Formula	Symmetry	Case	Functional	Remark	Result	experiment
UAu4Zn2	I4/mmm	-	DFT (r2SCAN)	-	theoretical VBM–CBM gap 0.0 eV	-
threefold N beside Sn and Nb in HfO2 at Δμ(O) = −3 eV	-	-	VASP (PBEsol, Makov-Payne)	Fermi level 2 eV below the conduction edge	defect formation energy (DFE) 0.00168 eV	-
InSe:Cd ([Cd] = 10^17.3 cm⁻³, growth temperature 650 °C, anion share 0.67)	-	-	HSE06 defect energies in mass action	-	log₁₀ of the valence-band hole concentration in cm⁻³ 16.63; log10(compensating charge concentration [cm^-3]) 16.61; log₁₀ of the solute saturation concentration in cm⁻³ 17.49; dopant supersaturation -0.0514 eV	-
RbMoO2(AsO4)	Fddd	-	DFT (r2SCAN)	-	theoretical VBM–CBM gap 3.0 eV	-
NaSrAs	P-62m	-	r2SCAN+rVV10	-	ΔE_f -1.1 eV/atom	-
Si(001) + 1 B + 2 Cl + 2 H (structure 449813)	-	-	our DFT code (PBEsol)	-	net change in energy since the start -0.15 eV	-
0.8-micrometre layer of In4AsP3 containing 1 × 10¹⁵ dopant atoms per cubic centimetre	-	-	PBE bands matched to HSE06, with golden-rule ionisation and PBE phonon scattering in an energy-diffusion equation	-	field giving 10⁴ impact ionizations per hole per centimeter 0.373 MV/cm	-
β-aluminum trihydride	-	-	DFT (r2SCAN)	-	cell volume per atom 11 Å³/atom	AlH3 (Pnnm): volume 9.52 Å³/atom (293 K, diffraction)
InP: InP with 1 Be, 1 Mg and 2 H added, and 2 In removed, structure 5a214f	-	-	DFT (r2SCAN)	-	net change in energy since the start -0.74 eV	-
Y3Zr7Si6	Pm	-	DFT (r2SCAN)	-	cell volume per atom 21 Å³/atom	-
OsPS	P21/c	-	DFT (r2SCAN)	-	bulk modulus B 192 GPa	-
Hf4NS	P63/mmc	(0001) slab	DFT (r2SCAN)	-	electron work function 5.1 eV	-
Ba2AuGe	Imma	(0 0 1) slab	DFT-PBE	-	γ_surf 0.3 J/m2	-
CuGa	C2/m	-	DFT (r2SCAN)	-	ΔE_f -0.1 eV/atom	-
TiNi2P2	P-3m1	-	DFT (r2SCAN)	-	volumetric mass density 5.70 g/cc; energy above the lowest-energy combination of other phases 18 meV atom⁻¹; cohesive energy of the solid 5.02 eV/atom; DOS at E_F 0.78 per eV per atom	-
InBO2	Cmc21	-	hybrid DFT (HSE06)	-	theoretical VBM–CBM gap 1.8 eV	-
LuYNi	Pnma	hydrogen interstitial	DFT (r2SCAN)	-	H binding energy (one added atom) 0.87 eV; effective volume of one added hydrogen atom 1.7 Å³; change in the cell's net magnetic moment due to a single hydrogen interstitial 0.00 μB	-
BAs:Be ([Be] = 10^19 cm⁻³, growth temperature 900 °C, anion share 0.5)	-	-	VASP (PBEsol with hybrid band edges)	an upper limit	log10(compensating charge concentration [cm^-3]) 12	-
TiN: the TiN(001) surface with 3 O added, structure 2f8171	-	-	our DFT code (PBEsol)	-	net change in energy since the start -2.41 eV	-
SiO2: α-quartz with 3 C added, structure c0c0ee	-	-	our DFT code (PBEsol)	-	net change in energy since the start -0.88 eV	-
KIr2Ge2	I4/mmm	(001) surface	DFT (r2SCAN)	-	γ_surf 0.4 J/m2	-
CaAl6	Cmmm	-	DFT (r2SCAN)	-	ΔE_f -0.1 eV/atom	-
Cs3Sr2Al10Ge2	I4/mmm	(001) surface, another cut	r2SCAN+rVV10	-	γ_surf 0.1 J/m2	-
germanium(II) iodide (GeI2)	R-3	(10-11) slab	r2SCAN+D4	-	γ_surf 0.1 J/m2	-
SmNi2Si2	I4/mmm	-	DFT-PBEsol	4f moments left out	net magnetization 0.0 μ_B/atom	-
threefold-coordinated N next to Ge in ZrO2 at Δμ(O) = −2 eV	-	-	hybrid DFT (HSE06)	-	defect relaxation energy for the first captured electron 1.53 eV; optical detrapping energy of the first captured electron 2.51 eV; effective U -0.164 eV	-
monoclinic GaAlO3	C2/m	(100) surface, against: GaAs	band alignment (HSE06, as a correction to r2SCAN+rVV10)	-	HSE06 CBO vs. GaAs 1.17 eV; valence-band discontinuity ΔE_v seen by holes from GaAs (HSE06 hybrid functional) 2.58 eV; lower of the HSE06 electron and hole injection barriers from GaAs 1.17 eV	-
DyCuS2	Pnma	-	DFT (r2SCAN)	-	cell volume per atom 21 Å³/atom	volume 20.95 Å³/atom (diffraction)
LiCuMgCl4	Imma	-	hybrid DFT (HSE06)	-	theoretical direct band gap 4.46 eV	-
Y2ThTe3	Immm	-	r2SCAN+rVV10	-	cell volume per atom 30 Å³/atom	-
Ba6Nb2O11	Cm	-	DFT (r2SCAN)	-	net magnetization 0.0 μ_B/atom	-
IrPtSi	Pnma	(1 1 2) slab	DFT (r2SCAN)	-	electron work function 5.2 eV	-